crystal; space group; functional; remark; atomic volume [Å^3/atom]; expt.
EuRu2Si2; I4/mmm; HSE06; -; 18; -
yttrium nickel telluride (Y5NiTe4); I4/m, tetragonal; MACE-MPA-0 (machine-learned potential); -; 28; -
GaIn5AsPSb4; Cm, monoclinic; PET-MAD-S 1.6 (machine-learned potential); -; 31; -
intermetallic HfGaAlTl; F222, orthorhombic; PBEsol; -; 19; -
palladium nickel silicide (Pd3NiSi4); Pm, monoclinic; PET-OMat-S (machine-learned potential); -; 14; -
orthorhombic SnAg3; -; PET-MAD-S 1.6 (machine-learned potential); -; 19; volume 18.49 Å³/atom (diffraction)
AgMnO2; C2/m; HSE06; not the ground state; 13; -
intermetallic Sr5MgIn4; P4/mmm, tetragonal; r2SCAN; -; 34; -
Pd8HgLiSr4Sb6; I-42m, tetragonal; PET-OMAD-S (machine-learned potential); -; 22; -
CsBrF2; P6_3/mmc, hexagonal; PBEsol; -; 31; -
Nb2Al3Pt3; Pmmn; r2SCAN+D3(BJ); -; 15; -
AgSe2TaO7; Cmcm, orthorhombic; rev-vdW-DF2; -; 14; volume 13.96 Å³/atom (293 K, diffraction)